With GW (G0W0@r2SCAN), we obtain for SiWO5 (C2/c, #15) a calculated maximum gap around the Fermi energy of 4.139 eV and a calculated gap between the highest occupied and lowest unoccupied levels of 4.139 eV.
With DFT-HSE06, we obtain for the point defect Ti_Mg in bridgmanite (magnesium metasilicate) (1 in 8) a calculated maximum gap around the Fermi energy of 4.904 eV, a calculated gap between the highest occupied and lowest unoccupied levels of 2.908 eV, a net spin magnetisation per cell of 2 μ_B and a highest spin moment of any atom of 1.464 μ_B. When undoped MgSiO3 (enstatite, Pbca) is measured, the band gap is 8.8 eV (300 K, normal-incidence specular reflectance).
With RS-DDH, we obtain for the point defect Si_O (6-fold site) in A-lanthanum sesquioxide (11.1% Si) a calculated maximum gap around the Fermi energy of 1.301 eV, a calculated gap between the highest occupied and lowest unoccupied levels of 1.048 eV, a net spin magnetisation per cell of 2 μ_B and a highest spin moment of any atom of 0.482 μ_B. Experiment gives undoped La2O3 (hexagonal, P-3m1) a band gap of 5.8 eV.
Calculations on the point defect N_O (site 1 of 3) in Ba2Lu2O5 (Ima2, #46) (1 in 20) with DFT-HSE06 yield a calculated maximum gap around the Fermi energy of 1.982 eV, a calculated gap between the highest occupied and lowest unoccupied levels of 1.982 eV, a net spin magnetisation per cell of 1 μ_B and a highest spin moment of any atom of 0.744 μ_B.
Calculations on the point defect Se_Hg in stannite-type Cu2HgSnTe4 (1 in 4) with PBE0 yield a calculated maximum gap around the Fermi energy of 1.205 eV and a calculated gap between the highest occupied and lowest unoccupied levels of 1.205 eV.
With DFT-HSE06, we obtain for the point defect H_O in rock-salt zinc monoxide (Fm-3m, #225) (1 in 16) a calculated maximum gap around the Fermi energy of 3.063 eV and a calculated gap between the highest occupied and lowest unoccupied levels of 0.000 eV. Measurements on undoped ZnO (phase not stated) find a band gap of 3.37 eV (bulk literature value).
Calculations on the neutral point defect V_S (site 1 of 3) in Zn6S5Se (C222, #21) (24-atom cell) with r2SCAN+D4+SOC yield a calculated maximum gap around the Fermi energy of 1.978 eV and a calculated gap between the highest occupied and lowest unoccupied levels of 1.978 eV.
With DFT-HSE06, we obtain for the point defect Zr_Ga in wolframite-type gallium orthotantalate (1 in 4) a calculated maximum gap around the Fermi energy of 4.710 eV and a calculated gap between the highest occupied and lowest unoccupied levels of 0.000 eV. In experiments on undoped GaTaO4 (P2/c), the band gap is 4.61 eV (powder, diffuse reflectance).
Calculations on Ga substituting for Tl in AuTlS2 (P4/mbm) (1 in 8) with LC-ωPBE yield a calculated maximum gap around the Fermi energy of 4.784 eV and a calculated gap between the highest occupied and lowest unoccupied levels of 4.784 eV.
Calculations on Y2ScAlN4 (I-4) with DFT-r2SCAN yield a calculated maximum gap around the Fermi energy of 2.575 eV and a calculated gap between the highest occupied and lowest unoccupied levels of 2.575 eV.
Calculations on the point defect Sb_Zn in Ra2ZnTeO6 (Fm-3m, #225) (1 in 4) with DFT-PBEsol yield a calculated maximum gap around the Fermi energy of 0.911 eV and a calculated gap between the highest occupied and lowest unoccupied levels of 0.000 eV.
Calculations on Co substituting for S (site 3 of 8) in AsS2 (P21) (1 in 16) with DD-PBE0 yield a calculated maximum gap around the Fermi energy of 1.479 eV, a calculated gap between the highest occupied and lowest unoccupied levels of 1.479 eV, a net spin magnetisation per cell of 1 μ_B and a highest spin moment of any atom of 1.335 μ_B.
Calculations on aluminum orthoniobate (P2_12_12, #18) with HLE17 yield a calculated maximum gap around the Fermi energy of 2.514 eV and a calculated gap between the highest occupied and lowest unoccupied levels of 2.514 eV.
With DFT (LDA), we obtain for the point defect Bi_W in WAlO4 (C2/m, #12) (1 in 8) a calculated maximum gap around the Fermi energy of 0.471 eV and a calculated gap between the highest occupied and lowest unoccupied levels of 0.000 eV.
Calculations on Al4PAs2Sb (Amm2, #38) with MGGAC yield a calculated maximum gap around the Fermi energy of 1.554 eV and a calculated gap between the highest occupied and lowest unoccupied levels of 1.554 eV.
With r2SCAN+rVV10, we obtain for the neutral point defect V_Te in Rb2TeBr4I2 (I4/m, #87) (36-atom cell) a calculated maximum gap around the Fermi energy of 1.136 eV and a calculated gap between the highest occupied and lowest unoccupied levels of 1.136 eV.
With DD-r2SCANH, we obtain for the point defect Hf_Cu in CuPN2 (I-42d, #122) (1 in 10) (remark: doubtful: the run may have ended in a false, metastable or unconverged electronic or spin state) a calculated maximum gap around the Fermi energy of 1.823 eV, a calculated gap between the highest occupied and lowest unoccupied levels of 0.000 eV, a net spin magnetisation per cell of 3 μ_B and a highest spin moment of any atom of 0.688 μ_B.
Calculations on the neutral point defect Hg_Zn (next to 2 Se and 2 Te) in HgZn5Se2Te4 (P3, #143) (36-atom cell) with TPSS yield a calculated maximum gap around the Fermi energy of 0.578 eV and a calculated gap between the highest occupied and lowest unoccupied levels of 0.578 eV.
Calculations on the point defect Ag_Sn in Sr3Sn2O7 (Cmcm, #63) (1 in 8) with DFT-r2SCAN yield a calculated maximum gap around the Fermi energy of 1.794 eV and a calculated gap between the highest occupied and lowest unoccupied levels of 0.285 eV.
With r2SCANh, we obtain for H substituting for O in NiO (Fm-3m) (1 in 16) (remark: not the ground state) a calculated maximum gap around the Fermi energy of 1.753 eV, a net spin magnetisation per cell of 31 μ_B and a highest spin moment of any atom of 1.734 μ_B. As measured, undoped NiO (rock salt, Fm-3m) has a band gap of 3.7 eV.
With DFT (LDA), we obtain for Zn substituting for Ga in H3GaNF3 (C2) (1 in 6) a calculated maximum gap around the Fermi energy of 4.551 eV and a calculated gap between the highest occupied and lowest unoccupied levels of 0.514 eV.
With HSE06+D3, we obtain for the point defect Nb_Ta in TaAt4 (C2/m, #12) (12.5% Nb) a calculated maximum gap around the Fermi energy of 0.724 eV and a calculated gap between the highest occupied and lowest unoccupied levels of 0.724 eV.
With DFT-HSE06, we obtain for the neutral point defect V_As (site 8 of 8) in In3GaAl4As8 (Pm, #6) (32-atom cell) (remark: doubtful) a calculated maximum gap around the Fermi energy of 0.720 eV.
With DD-r2SCANH, we obtain for a neutral Ca-on-Ba antisite in Ba4CaF10 (I4/m) (30-atom cell) a calculated maximum gap around the Fermi energy of 11.46 eV and a calculated gap between the highest occupied and lowest unoccupied levels of 11.46 eV.